We ran derived from DFT (r²SCAN) on CuZn₂InSe₄ [I4̄2m, #121] and found that its r2SCAN mean-field band gap underlying one-shot GW is 0.71 eV.
We ran r²SCAN+D4 on Ge₅Te₆ [C2/m, #12] (spin-unpolarized) and found that its heat of formation is 0.0 eV atom⁻¹.
We ran DFT (r2SCAN) on Zr₃Se₄ [Cmmm, #65] and found that its heat of formation is -1.5 eV atom⁻¹.
When TbFe2Al [P-3m1] is calculated with DFT (r2SCAN), the G-modulus is 51 GPa and the modulus of elasticity is 129 GPa.
We ran DFT (PBEsol) on Zr2PbC [P63/mmc] and found that its net magnetization is 0.0 μ_B/atom.
Experimentally, OsSi (P213) has a band gap of 0.34 eV (cubic FeSi type, 300 K) and a density of 13.71 g/cm³ (FeSi type). We ran hybrid DFT (HSE06) on FeSi-type osmium monosilicide and found that its calculated minimum direct band gap is 1.20 eV, its density is 13.62 g/cm3 and its energy above the lowest-energy combination of other phases is -42 meV/atom.
We ran DFT (r2SCAN) on Zr₅Pb₃ (112̄2) [P6₃/mcm, #193] and found that its E_vac − EF is 3.8 eV.
We ran DFT (r2SCAN) on trinickel silicide (101̄0) [P6₃/mmc, #194] (spin-unpolarized) and found that its E_vac − EF is 4.7 eV.
When Mn₆RhPt [P4/mmm, #123] is calculated with DFT (r2SCAN) (remark: the crystal is unstable), the ΔE for release of Mn(s) is 0.04 eV per Mn atom.
We ran DFT (r2SCAN) on the (116) surface of TaCo2Al5 [I4/mmm] (no spin) and found that its γ_surf is 2.1 J/m².
As measured, Fe3Sn (P63/mmc) has a volume of 13.98 Å³/atom (diffraction). We ran DFT (r2SCAN) on hexagonal Fe₃Sn and found that its mean atomic volume is 14 Å3/atom.
When P₄O₃S₆ [P2₁/m, #11] is calculated with r²SCAN+D4, the heat of formation is -0.8 eV atom⁻¹.
We ran r²SCAN+DMFT at 600 K with a fixed double counting, paramagnetic on TiTaMo [C2/m] and found that its DMFT spectral gap in the paramagnetic state is 0.0 eV, its DMFT mass enhancement 1/Z is 1.09, its linear specific-heat coefficient γ (DMFT, per f.u.) is 6.7 mJ/(mol K²), its maximum DMFT instantaneous local moment √⟨m_z²⟩ is 1.69 Bohr magnetons and its maximum single-axis long-lived local moment of the paramagnetic phase from DMFT is 0.12 Bohr magnetons.
We ran DFT (r2SCAN) on Sc2BeSi [P21/m] and found that its G-modulus is 63.7 GPa and its modulus of elasticity is 155 GPa.
When TaMn₂B₄ [Immm, #71] is calculated with r²SCAN+DMFT at 600 K with a fixed double counting, the smaller of the magnetic-ion shares of the valence and conduction band edge states in DMFT, taken as 0 when no gap exists or a wide band sets it is 0.00 % and the DMFT average long-lived local moment per Mn atom is 1.52 Bohr magnetons.
When Ti₃GeN [Cmcm, #63] is calculated with DFT (r2SCAN), the mean atomic volume is 13 Å3/atom.
In the lab, CaSO4·2H2O (C2/c) shows a shear modulus of 15.4 GPa (gypsum, single crystal, 298 K). When CaSO4·2H2O [C2/c] is calculated with r²SCAN+rVV10, the G-modulus is 19 GPa and the modulus of elasticity is 51 GPa.
When Fe₅Ir [P6̄2m, #189] is calculated with DFT (r2SCAN), the net magnetization is 2.5 μ_B/atom.
We ran r²SCAN+rVV10 on the (210) surface of TiVP [Pnma] and found that its γ_surf is 2.4 J/m².
We ran r²SCAN+rVV10 on LiBi₂Cl₇ [P1̄, #2] and found that its incompressibility is 16 GPa.
We ran DFT-LDA on ZrNiSb [Pnma, #62] and found that its calculated energy gap is 0.0 eV.
In the lab, LiPN2 (I-42d) shows a volume of 9.31 Å³/atom (diffraction). When chalcopyrite-type LiPN₂ is calculated with r²SCAN+rVV10, the mean atomic volume is 9 Å3/atom.
We ran r²SCAN+rVV10 on InAl₂Sb₃ (101) [Cc, #9] and found that its γ_surf is 0.7 J/m².
When Ta₅NiRu₆ [Immm, #71] is calculated with DFT (r2SCAN), the heat of formation is -0.4 eV atom⁻¹.
In the lab, Ba2ScSbO6 (Fm-3m) shows a band gap of 4.2 eV (powder, diffuse reflectance). When double perovskite Ba₂ScSbO₆ is calculated with hybrid DFT (HSE06), the calculated minimum direct band gap is 5.40 eV.
We ran DFT (r2SCAN) on Ga₄NbO₈ [C2/m, #12] and found that its incompressibility is 165 GPa.
When Ruddlesden-Popper Ca₄Ti₃O₁₀ is calculated with r²SCAN+U, the calculated energy gap is 3.0 eV.
We ran DFT (r2SCAN) on Ti₄GeN₂ [Cmcm, #63] and found that its heat of formation is -1.4 eV atom⁻¹.
When Ti₂Cu (110) [I4/mmm, #139] is calculated with DFT (r2SCAN), the γ_surf is 2.2 J/m².
We ran DFT (r2SCAN) on NaYBeF₆ [P2₁/m, #11] and found that its density is 3.53 g/cm3, its energy above the lowest-energy combination of other phases is 34 meV/atom and its cohesion energy is 5.40 eV atom⁻¹.
We ran DFT (PBEsol) on MnP-type iridium monosilicide [Pnma, #62] and found that its net magnetization is 0.0 μ_B/atom.
We ran DFT (r2SCAN) on Ho₃CuGeS₇ [P6₃, #173] and found that its density is 5.86 g/cm3 and its energy above the lowest-energy combination of other phases is -6 meV/atom.